## Co₂TlS₂ in I4/mmm, No. 139
GGA-PBEsol results
density: 7.603 g/cm³
mean distance to the nearest neighbour: 2.392 Å
lattice constant a: 3.653 Å
lattice constant c: 12.64 Å
mean distance from the Co site to its 4 nearest neighbours: 2.177 Å
experimental value: a = 3.741, c = 12.956 Å

## L12 AuCu₃, at 16 GPa
GGA-PBE results
volume: 12.4 Å³/atom
experimental value: AuCu3 (Pm-3m) at ambient pressure: volume 13.08 Å³/atom (diffraction)